With PET-OMat-S (machine-learned potential), we obtain for PbCdSeTe (space group #160) (remark: without LO-TO splitting) a highest-frequency Γ mode without LO–TO splitting of 127 cm^-1.
With GFN1-xTB (tight binding), we obtain for rock-salt GaN (space group #225) (remark: without LO-TO splitting) a highest-frequency Γ mode without LO–TO splitting of 96 cm^-1. Experiment gives GaN (F-43m) a highest zone-centre phonon of 552 cm⁻¹.
With PBE+D3(BJ), we obtain for lithium formate monohydrate (LiCH3O3) (-0.5% biaxial strain parallel to (001)) (remark: without LO-TO splitting) a highest-frequency Γ mode without LO–TO splitting of 3387 cm^-1.
Calculations on SnGeSi6 (space group P-42m) (+2.25% uniaxial strain along [110], other dimensions held) with PET-OMat-S (machine-learned potential) (remark: without LO-TO splitting) yield a highest-frequency Γ mode without LO–TO splitting of 454 cm^-1.
With PET-OMAD-S (machine-learned potential), we obtain for GaBP2 (space group #115) (remark: without LO-TO splitting) a highest-frequency Γ mode without LO–TO splitting of 663 cm^-1.
Calculations on La2CuHfS6 (space group #225) with SevenNet-0 (machine-learned potential) (remark: without LO-TO splitting) yield a highest-frequency Γ mode without LO–TO splitting of 487 cm^-1.
With SevenNet-0 (machine-learned potential), we obtain for W2CO (space group #187) (remark: without LO-TO splitting) a highest-frequency Γ mode without LO–TO splitting of 728 cm^-1.
Calculations on Mg2CdZnO4 (space group #123) (+2% biaxial strain parallel to (110)) with GGA-PBEsol (remark: without LO-TO splitting) yield a highest-frequency Γ mode without LO–TO splitting of 547 cm^-1.
Calculations on Hf3ZrNb2N6 (space group P-3m1) with MACE-MPA-0 (machine-learned potential) (remark: without LO-TO splitting) yield a highest-frequency Γ mode without LO–TO splitting of 492 cm^-1.
Calculations on TaNbW2S4Se4 (space group #187) (+1.6% biaxial strain parallel to (0001)) with PBE+D3(BJ) (remark: without LO-TO splitting) yield a highest-frequency Γ mode without LO–TO splitting of 387 cm^-1.
Calculations on RuFeCoSi (space group F-43m) with GGA-PBEsol (remark: without LO-TO splitting) yield a highest-frequency Γ mode without LO–TO splitting of 314 cm^-1.
Calculations on MgZnGe2O6 (space group #8) with rigid-ion Morse (force field) (remark: without LO-TO splitting) yield a highest-frequency Γ mode without LO–TO splitting of 888 cm^-1.
Calculations on cadmoselite (CdSe) with PET-OMAD-S (machine-learned potential) (remark: without LO-TO splitting) yield a highest-frequency Γ mode without LO–TO splitting of 184 cm^-1.
With MACE-MPA-0 (machine-learned potential), we obtain for SrZn2PAs (space group P3m1) (remark: without LO-TO splitting) a highest-frequency Γ mode without LO–TO splitting of 254 cm^-1.
With GGA-PBEsol, we obtain for MgPb (space group #51) (+3% biaxial strain parallel to (001)) (remark: without LO-TO splitting) a highest-frequency Γ mode without LO–TO splitting of 182 cm^-1.
Calculations on Ge3Si5 (space group #156) (-1.5% biaxial strain parallel to (0001)) with Tersoff (force field) (remark: without LO-TO splitting) yield a highest-frequency Γ mode without LO–TO splitting of 530 cm^-1.
Calculations on HfCoSi (space group #216) with GGA-PBEsol (remark: without LO-TO splitting) yield a highest-frequency Γ mode without LO–TO splitting of 271 cm^-1.
Calculations on ScAlN2 (space group #12) (+1.6% biaxial strain parallel to (010)) with GGA-PBEsol (remark: without LO-TO splitting) yield a highest-frequency Γ mode without LO–TO splitting of 689 cm^-1.
With MACE-MPA-0 (machine-learned potential), we obtain for HfMo5N6 (space group P-31m) (remark: without LO-TO splitting) a highest-frequency Γ mode without LO–TO splitting of 623 cm^-1.
With GGA-PBEsol, we obtain for ZrSi3C4 (space group #160) (remark: without LO-TO splitting) a highest-frequency Γ mode without LO–TO splitting of 865 cm^-1.
Calculations on Fe2PtNi (space group Cmmm) with PET-OMat-S (machine-learned potential) (remark: without LO-TO splitting) yield a highest-frequency Γ mode without LO–TO splitting of 270 cm^-1.
With PET-OMAD-S (machine-learned potential), we obtain for Sn3Ge4Si5 (space group #156) (remark: without LO-TO splitting) a highest-frequency Γ mode without LO–TO splitting of 438 cm^-1.
Calculations on B4 MgO with GGA-PBEsol (remark: without LO-TO splitting) yield a highest-frequency Γ mode without LO–TO splitting of 526 cm^-1. In experiments on MgO (rocksalt, Fm-3m), the highest zone-centre phonon is 396 cm⁻¹ (single crystal, 300 K, infrared spectroscopic ellipsometry).
With PBE+D3(BJ), we obtain for Hf2SSe3 (space group #156) (remark: without LO-TO splitting) a highest-frequency Γ mode without LO–TO splitting of 303 cm^-1.